Computed values

compound, symmetry, system, theory, remark, result, experiment
CaNaAs, F-43m, -, r²SCAN50, -, "calculated direct gap E_g,dir 4.410 eV; median optical excitation energy 6.633 eV", -
rocksalt CdO, -, ε_biax = -1% in the (001) plane, HSE, -, "calculated direct gap E_g,dir 2.280 eV; E_strain 1.720 meV/atom; mean in-plane stress σ_∥ (positive = tensile) -2.168 GPa", "unstrained CdO (rock salt, Fm-3m): smallest direct gap = 2.3 eV"
ordered Mg0.5Hg0.5S, Pmc21, -, AM05, -, "calculated direct gap E_g,dir 1.440 eV", -
PtZrSr2O6, I4/m, -, N12-SX, -, "calculated direct gap E_g,dir 3.602 eV", -
Sn4Pb2S3Te3, P3m1, -, mBEEF, -, "calculated direct gap E_g,dir 0.252 eV", -
InCs2F5, P4/mmm, ε_biax = +0.75% in the (001) plane, LDA, -, "calculated direct gap E_g,dir 4.914 eV", -
NaCl, R3m, ε_biax = +1.5% in the (11-20) plane, HSE, -, "calculated direct gap E_g,dir 6.232 eV", unstrained NaCl (Fm-3m): band gap = 8.97 eV
Sc2GeO4, R-3m, at a pressure of 6 GPa, HSE, -, "calculated direct gap E_g,dir 3.175 eV", -
Sc2Sr3O6, I4/mmm, [100]–[001] shear strain: +4.5%, GW (G0W0@r²SCAN), -, "calculated direct gap E_g,dir 4.083 eV", -
LuSbO4, I41/a, -, DSH+SOC, -, "calculated direct gap E_g,dir 5.646 eV", -
Zn4BeMgS6, Cm, -, evGW0@r²SCAN, -, "calculated direct gap E_g,dir 4.449 eV", -
PbZn3Se3Te, Pmm2, -, r²SCAN, -, "calculated direct gap E_g,dir 2.027 eV", -
CdGa2AsPO7, R3, -, HSE, -, "calculated direct gap E_g,dir 3.994 eV", -
InGa4Al2N7, R3m, -, HSE, -, "calculated direct gap E_g,dir 2.020 eV", -
CsRb2CdF5, Immm, -, GGA-PBEsol, -, "calculated direct gap E_g,dir 4.450 eV", -
MgZn3Hg2Te6, C2, -1.6% biaxial strain in the (001) plane, HSE, -, "calculated direct gap E_g,dir 1.520 eV; E_strain 2.470 meV/atom; mean in-plane stress σ_∥ (positive = tensile) -0.888 GPa", -
In2S3, R-3c, +5.4% shear strain between [11-20] and [1-100], HSE, -, "calculated direct gap E_g,dir 1.640 eV; reciprocal of the direction-averaged inverse hole effective mass 0.615 m_e; E_strain 5.707 meV/atom; shear stress component 1.523 GPa", "unstrained In2S3 (β, I41/amd): smallest direct gap = 2.03 eV (300 K, optical)"
ordered Al2Si0.5Ge0.5S5, P1, -, r²SCAN, -, "calculated direct gap E_g,dir 2.566 eV", -
orthorhombic W3In2O12, -, ε_biax = +3% in the (001) plane, DD-RSH-CAM, -, "calculated direct gap E_g,dir 8.445 eV", -
BaSi2, P4332, "+2.4% biaxial strain in the (001) plane, other dimensions held", HSE, -, "calculated direct gap E_g,dir 0.388 eV; E_strain 11.28 meV/atom; mean in-plane stress σ_∥ (positive = tensile) 2.889 GPa", "BaSi2 (Pnma): smallest direct gap = 1.39 eV (film, 500 nm, 295 K, direct absorption edge from photocurrent spectrum)"
ordered Mg0.25Zn0.5Hg0.25S0.25Te0.75, Pm, -, PBEsol+SOC, doubtful: the gap is so narrow that the bands may be crossed or inverted, "calculated direct gap E_g,dir 0.046 eV", -
Zr2Y2Se7, C2/m, -, r²SCAN, -, "calculated direct gap E_g,dir 1.435 eV", -
CuCsBr3, I4/mmm, -, HSE, -, "calculated direct gap E_g,dir 0.738 eV", -
Mg3P2O8, Cmce, -, LAK, -, "calculated direct gap E_g,dir 6.542 eV", -